{"formula": "InSe: monolayer InSe with 3 S added and 1 Se removed, structure 106e25", "xc": "Our DFT code (PBEsol)", "energy relative to the starting structure [eV]": -0.04}
{"formula": "orthorhombic Sc3Cu4Ge4", "sg": "Immm, no. 71", "case": "(110) surface", "xc": "DFT-r2SCAN", "remark": "on (110), nearest to Ge and Sc", "r2SCAN E_act for NH3_ads dissociation [eV]": 1.07, "NH3 dissociation TS energy (r2SCAN) [eV]": -0.15, "r²SCAN co-adsorption energy of adjacent NH3 fragments [eV]": -0.59}
{"formula": "Co2ZrPb", "sg": "Fm-3m", "xc": "DFT-r2SCAN", "V/N [Å³/atom]": 16.0}
{"formula": "tetragonal Ba2ZnN2", "sg": "I4/mmm, no. 139", "xc": "r2SCAN+rVV10", "V/N [Å³/atom]": 22.1, "expt.": "volume 22.51 Å³/atom (diffraction)"}
{"formula": "tetragonal CaHf2Pd2", "sg": "I4/mmm, no. 139", "case": "(001) surface", "xc": "DFT-r2SCAN", "surface energy [J/m²]": 0.91}
{"formula": "tetragonal BaSc6Sb4", "sg": "I4/mmm, no. 139", "xc": "DFT-PBE", "density [g/cm^3]": 5.03, "E_coh [eV/atom]": 4.15, "density of states at the Fermi energy [per eV per atom]": 0.87}
{"formula": "cubic Cs2NaBiCl6", "sg": "Fm-3m, no. 225", "xc": "r2SCAN+rVV10", "electron DOS mass [m_0]": 1.75, "lightest principal electron mass [m_0]": 0.66, "m*e along the heaviest axis [m_0]": 0.66, "energy of the next band above the CBM at the same k-point, relative to the CBM [eV]": 0.96, "valence-band DOS effective mass [m_0]": 8.86, "minimum eigenvalue of the hole effective-mass tensor [m_0]": 2.81}
{"formula": "Sb impurity in Ga32In4N36", "xc": "VASP (PBE+U)", "energy level above the valence-band maximum (VBM) [eV]": 0.6778, "barrier to non-radiative hole capture [eV]": 0.170, "DLTS T_max [K]": 363, "radiative electron-capture coefficient Cn [10⁻¹³ cm³/s]": 2.04}
{"formula": "10^16.75 cm⁻³ P-doped ZnTe from growth at 700 °C and anion share 0.4", "xc": "HSE (33% exact exchange) defect energies in mass action", "remark": "an upper limit", "log10(compensating charge concentration [cm^-3])": 12}
{"formula": "InAs4O6I", "sg": "P6/mmm", "xc": "r2SCAN+rVV10", "V/N [Å³/atom]": 18.4}
{"formula": "orthorhombic BaPd2Si", "sg": "Pmmn, no. 59", "xc": "DFT-r2SCAN", "V/N [Å³/atom]": 22.9}
{"formula": "ZrIn3", "sg": "I4/mmm", "case": "(110) surface", "xc": "r2SCAN+rVV10", "workfunction [eV]": 4.04}
{"formula": "BaNiSi", "sg": "Pnma", "case": "(101) surface, no spin", "xc": "DFT-r2SCAN", "surface energy [J/m²]": 0.55}
{"formula": "ZnO, doped with 10^17 cm⁻³ Na, grown at 1000 °C with anion share 1 and 10^0 bar of hydrogen, annealed at 900 °C", "xc": "Our DFT code (r2SCAN)", "remark": "hydrogen from H2 or its compound with the anion, whichever gives it the lower chemical potential", "EF (T = 300 K) [eV]": 0.214, "acceptor ionization energy EA [eV]": 0.234, "solid solubility as log10(atoms/cm³)": 20.62, "dopant chemical potential relative to saturation [eV]": -1.46}
{"formula": "10^17.4 cm⁻³ Be-doped BP from growth at 1100 °C and anion share 1", "xc": "VASP (PBEsol with hybrid band edges)", "log10 of the free hole concentration p in cm⁻³": 17.28, "acceptor ionization energy EA [eV]": 0.0792, "solid solubility as log10(atoms/cm³)": 18.29, "dopant chemical potential relative to saturation [eV]": -0.372}
{"formula": "orthorhombic Dy2NiSi2", "sg": "Immm, no. 71", "case": "(121) surface", "xc": "DFT-r2SCAN", "workfunction [eV]": 3.40}
{"formula": "orthorhombic TbNi2B5C", "sg": "Imm2, no. 44", "xc": "DFT-r2SCAN", "formation energy [eV/atom]": -0.26}
{"formula": "tetragonal ScGa(PO4)2", "sg": "I-4m2, no. 119", "xc": "DFT-HSE06", "calculated energy band gap [eV]": 5.22}
{"formula": "orthorhombic Ta2SiB2", "sg": "Cmmm, no. 65", "case": "(010) surface", "xc": "r2SCAN+rVV10", "workfunction [eV]": 4.70}
{"formula": "cubic Pd6AuBi", "sg": "Fm-3m, no. 225", "xc": "r2SCAN+rVV10", "V/N [Å³/atom]": 16.1}
{"formula": "Cs2YbI2Cl2", "sg": "I4/mmm", "xc": "r2SCAN+rVV10", "density [g/cm^3]": 4.58, "decomposition energy (negative if stable) [meV per atom]": -21, "E_coh [eV/atom]": 3.54}
{"formula": "tetragonal Ba3Sc2O5Se", "sg": "P4/mmm, no. 123", "xc": "DFT-r2SCAN", "V/N [Å³/atom]": 18.2}
{"formula": "YRe2BC", "sg": "Cmcm", "case": "interstitial H", "xc": "DFT-r2SCAN", "H binding energy (one added atom) [eV]": -0.61, "relaxation volume of one H interstitial [Å³]": 3.9, "M_tot(host cell + one H atom) − M_tot(host cell) [μB]": 0.00}
{"formula": "tetragonal CrTiO5", "sg": "P4/n, no. 85", "xc": "r2SCAN+rVV10", "V/N [Å³/atom]": 11.9}
{"formula": "BaSc2Ga2", "sg": "I4/mmm", "xc": "DFT-PBE", "calculated energy band gap [eV]": 0.00}
{"formula": "rhombohedral MoTeO6", "sg": "R-3, no. 148", "xc": "DFT-HSE06", "calculated smallest direct band-gap energy Eg,dir [eV]": 3.47}
{"formula": "rhombohedral BaNi12Be6", "sg": "R-3m, no. 166", "case": "(02-21) surface, spin polarization neglected", "xc": "DFT-r2SCAN", "surface energy [J/m²]": 1.98}
{"formula": "orthorhombic LaCoGe", "sg": "Pnma, no. 62", "case": "(010) surface", "xc": "PET-MAD (on structures that it relaxed, not DFT)", "energy barrier for dissociating gaseous NH3 on the surface from a machine learning force field (MLFF), with structures optimised by the same model [eV]": 0.00, "MLIP activation barrier Ea for dissociation of adsorbed NH3 at MLIP-optimized geometries [eV]": 0.70}
{"formula": "orthorhombic Sr2Pt2Cd", "sg": "Immm, no. 71", "case": "(001) surface", "xc": "DFT-r2SCAN", "workfunction [eV]": 2.26}
{"formula": "hexagonal BaAgSb", "sg": "P6_3/mmc, no. 194", "xc": "r2SCAN+rVV10", "density [g/cm^3]": 6.52, "decomposition energy (negative if stable) [meV per atom]": -107, "E_coh [eV/atom]": 3.66}
{"formula": "monoclinic Cu6Ga4S9", "sg": "Cm, no. 8", "xc": "DFT (LDA)", "V/N [Å³/atom]": 17.2}
{"formula": "tetragonal Fe2B", "xc": "DFT-r2SCAN", "V/N [Å³/atom]": 9.2, "expt.": "volume 9.24 Å³/atom (diffraction)"}